First-principles data

At the MACE-MPA-0 (machine-learned potential) level, NbWAl10 [P312] (+3% biaxial strain in the (0001) plane) shows a cell volume per atom of 16.1 Å³ per atom.
At the DFT-PBEsol level, TaNbSb2 [Imm2] shows a cell volume per atom of 21.0 Å³ per atom.
At the DFT-PBE level, KCaCO3F [P-6m2] ((0001)-plane biaxial strain: +2%) shows a cell volume per atom of 15.3 Å³ per atom. When unstrained KCaCO3F (P-6m2) is measured, the volume is 14.34 Å³/atom (295 K, diffraction).
According to EAM (force field), Pd5Ni3 [Cmm2] has a cell volume per atom of 13.6 Å³ per atom.
According to MACE-MPA-0 (machine-learned potential), GdScFe4 [F-43m] (remark: not the ground state) has a cell volume per atom of 15.3 Å³ per atom.
According to DFT-r2SCAN, Zn6SSe2Te3 [P3m1] has a cell volume per atom of 25.0 Å³ per atom.
According to rev-vdW-DF2, Pb2Bi2Te5 [R3m] has a cell volume per atom of 35.5 Å³ per atom.
At the DFT-PBEsol level, In3Br2I [P-6m2] shows a cell volume per atom of 35.6 Å³ per atom.
At the WC level, Pd5NiGe3 [Amm2] shows a cell volume per atom of 14.5 Å³ per atom.
According to GFN1-xTB (tight binding), zinc-blende AlP [F-43m] has a cell volume per atom of 21.5 Å³ per atom.
At the PET-OMat-S (machine-learned potential) level, HfTiV2O8 [Cmm2] ((010)-plane biaxial strain: -1%) shows a cell volume per atom of 10.8 Å³ per atom.
According to DFT-PBE, β-Sn3N4 [P63/m] (-1.5% uniaxial strain along [0001]) has a cell volume per atom of 17.0 Å³ per atom.
According to PET-OMat-S (machine-learned potential), Mn2PdZn [P4/mmm] (remark: not the ground state) has a cell volume per atom of 14.7 Å³ per atom.
According to DFT-PBE, GeSiO4 [C2] (under an applied pressure of 12 GPa) has a cell volume per atom of 12.2 Å³ per atom.
At the MACE-MPA-0 (machine-learned potential) level, BiRhO2S [P4mm] shows a cell volume per atom of 16.5 Å³ per atom.
At the vdW-DF2 level, CoCu3 [R-3m] (-3% biaxial strain in the (11-20) plane) shows a cell volume per atom of 12.3 Å³ per atom.
According to SevenNet-l3i5+D3(BJ) (machine-learned potential), InAl3As4 [Cm] (-1% uniaxial strain along [001]) has a cell volume per atom of 24.1 Å³ per atom.
According to DFT-PBE, InGa7P5As3 [Cm] has a cell volume per atom of 22.6 Å³ per atom.
At the DFT-r2SCAN level, Sr2NbTiO6 [P4/mmm] ((001)-plane biaxial strain: +1%) shows a cell volume per atom of 12.8 Å³ per atom.
At the PBE+U level, Bi2Cr2O7 [Fd-3m] shows a cell volume per atom of 13.8 Å³ per atom.
According to MACE-MPA-0 (machine-learned potential), Hf5CO4 [R-3m] has a cell volume per atom of 11.8 Å³ per atom.
At the DFT-PBE level, hexagonal lithium zinc antimonide [P63mc] shows a cell volume per atom of 20.8 Å³ per atom.
At the PET-MAD-S 1.6 (machine-learned potential) level, K [Im-3m] (at 3 GPa) shows a cell volume per atom of 49.5 Å³ per atom. Experimentally, K (Im-3m) at ambient pressure has a volume of 71.77 Å³/atom (66 K, diffraction).
According to DFT-PBE, WC-type molybdenum mononitride [P-6m2] has a cell volume per atom of 10.2 Å³ per atom. In the lab, MoN (P63mc) shows a volume of 10.01 Å³/atom (diffraction).